Computed values

rock-salt NbC (Fm-3m), at 2.5 GPa | r2SCAN | computed band gap 0.00 eV; vs measured: NbC (Fm-3m) at ambient pressure: band gap = 0 eV (a metal, no gap)
B2 AgCd, at a pressure of 1.5 GPa | PBE | density of states within about 0.2 eV of the Fermi level 0.246 states/eV per atom | mean Fermi velocity 14.69 10⁵ m/s | Drude plasma energy (mean over directions) 9.314 eV | resistivity times mean free path, ρλ (mean over directions) 8.782 10⁻¹⁶ Ω m²